Computed values

Compound; Symmetry; Case; experiment; Method; Remark; Result
L12 Ni3Co; Pm-3m; +2.4% biaxial strain in the (001) plane; -; HSE; -; computed bandgap energy 0.00 eV
Ni6GeSi2; #189; -; -; GGA-PBEsol; -; compression modulus 208 GPa
Hf2GaN (hafnium gallium nitride); #194; -; -; AM05; -; density of states within about 0.2 eV of the Fermi energy 0.296 states/eV per atom
ordered BaSe0.75Te0.25; #47; -; -; PET-MAD-S 1.6 (machine-learned potential); -; "isotropic shear modulus μ (Hill approximation) 22.80 GPa; Young's modulus E in the Hill approximation 56.67 GPa; polycrystalline Poisson's ratio ν (Hill average) 0.243; longitudinal wave velocity of the polycrystalline aggregate 3.680 km s⁻¹; v_t (polycrystal) 2.144 km s⁻¹; θ_D from elastic constants 210.2 K"
InAl2GaP3As; Amm2; -; -; PBEsol+D3; -; formation energy referenced to the Amm2 phases of InGa3P3As and InAl3P3As -2.576 meV per atom
Sr2CuO3 (strontium copper oxide); #71; -; -; GGA-PBEsol; -; "density of states within about 0.2 eV of the Fermi energy 0.117 states/eV per atom; isotropic shear modulus μ (Hill approximation) 60.02 GPa; Young's modulus E in the Hill approximation 151.9 GPa; polycrystalline Poisson's ratio ν (Hill average) 0.265; longitudinal wave velocity of the polycrystalline aggregate 5.811 km s⁻¹; v_t (polycrystal) 3.286 km s⁻¹"
GaN (gallium nitride); -; +3% biaxial strain in (11-20), no Poisson relaxation; unstrained GaN (wurtzite, P63mc): band gap 3.42 eV (300 K); DD-r²SCANH; -; computed bandgap energy 3.03 eV
SnHf2S2Se4; #156; -; -; rVV10; -; compression modulus 36 GPa
MnFeSe2 (manganese iron selenide); #115; -; -; r²SCAN-L; -; "density of states within about 0.2 eV of the Fermi energy 0.490 states/eV per atom; avg. Fermi velocity v_F 3.565 10⁵ m/s; spin polarization near E_F 30.96 %; maximum site-projected spin moment 2.392 Bohr magnetons"
Ru-Rh-Co compound RuRh4Co5; #123; -; -; r²SCAN; -; net magnetization 1.74 μB/atom
ordered RuRh2In2.5Ga0.5; #107; -; -; r²SCAN; -; enthalpy of formation -0.39 eV per atom
ordered Mg0.5Zn0.5S; #59; -; -; HSE; -; computed bandgap energy 2.08 eV
ordered Sc0.5Ga0.25Al0.25N; #123; under 1.5 GPa pressure; -; WC; -; computed minimum direct band gap 0.702 eV
BiInO3 (bismuth indium oxide); #8; -; BiInO3 (Pna21): volume 13.99 Å³/atom (diffraction); GGA-PBEsol; -; V/N 15.9 Å³ per atom
Ti-Ta-In compound Ti3TaIn2; #123; under 10 GPa pressure; -; r²SCAN; -; "unit-cell parameter a 3.243 Å; unit-cell parameter c 9.820 Å; theoretical density 8.910 g cm⁻³; mean nearest-neighbor separation 2.796 Å; shortest Ta nearest-neighbour distance 2.734 Å; longest Ta bond length in the first coordination shell 2.734 Å"
Zr-Au-Al compound ZrAuAl; #187; -; -; GAM; -; "ρ_0λ within the basal plane 19.11 10⁻¹⁶ Ω m²; c-axis resistivity–mean free path product 9.231 10⁻¹⁶ Ω m²"
InGa2Al3Sb6 (indium gallium aluminum antimonide); #156; under 2 GPa pressure; -; HSEsol; -; computed bandgap energy 0.91 eV
NbTiCAs; #186; -; -; r²SCAN; -; density of states within about 0.2 eV of the Fermi energy 0.225 states/eV per atom
CdSiP2 chalcopyrite; -; ε_[100] = +1%, uniaxial; -; PET-OMAD-S (machine-learned potential); without LO-TO splitting; maximum zone-center phonon frequency (no LO-TO splitting) 470 cm^-1
SiBr3; R-3; at 4 GPa; -; rVV10; -; computed minimum direct band gap 3.595 eV
Ca2P2O7; #12; -; -; BEEF-vdW; -; computed minimum direct band gap 5.642 eV
YInS2 (yttrium indium sulfide); #194; -; -; HSE; -; enthalpy of formation -1.58 eV per atom
NiAgGaAl; F-43m; on the lattice of NiCuGaAl; -; r²SCAN; -; computed bandgap energy 0.00 eV
Ag4HClBr2; #10; -; -; SOGGA; -; V/N 18.5 Å³ per atom
Sc2SnSe (scandium tin selenide); #166; -; -; PET-OMat-S (machine-learned potential); -; compression modulus 68 GPa
Ca4MgTe5; Immm; +2% biaxial strain in the (001) plane; -; DFT-LDA; -; V/N 30.3 Å³ per atom
Be2Hg2SeS3; Pm; -; -; HISS; -; computed bandgap energy 2.37 eV
B2 RhAl; Pm-3m; -3% biaxial strain in the (110) plane, other dimensions held; -; r²SCAN; without LO-TO splitting; maximum zone-center phonon frequency (no LO-TO splitting) 352 cm^-1
Bi3In4SbS4; #1; -; -; r²SCAN+rVV10; -; enthalpy of formation -0.47 eV per atom
Ti-Co-Ir-Al compound Ti3CoIr2Al6; #65; under 5 GPa pressure; -; SCAN; -; computed bandgap energy 0.00 eV
CdCu2GeS2Se2; #42; -; -; CAM-B3LYP; -; V/N 22.0 Å³ per atom
NaAlSe2 (sodium aluminum selenide); #140; -; -; r²SCAN+SOC; -; enthalpy of formation -1.20 eV per atom